Simulation summary

PET-MAD-S 1.6 (machine-learned potential) predicts that monoclinic Nb2O5 (diniobium pentoxide) (#12) (+2% [001] uniaxial strain) has a volume of 18 Å³/atom. When unstrained Nb2O5 (C2/m) is measured, the volume is 14.64 Å³/atom (diffraction). DFT-PBEsol gives MoSi (P4/nmm) a volume of 14 Å³/atom. Stillinger-Weber (force field) predicts that rhombohedral ordered Cd0.5Zn0.5Se0.75Te0.25 (#160) has a volume of 27 Å³/atom. r²SCAN+D3(BJ)-ATM gives Mg3Zn2O5 (C2/m) a volume of 9 Å³/atom.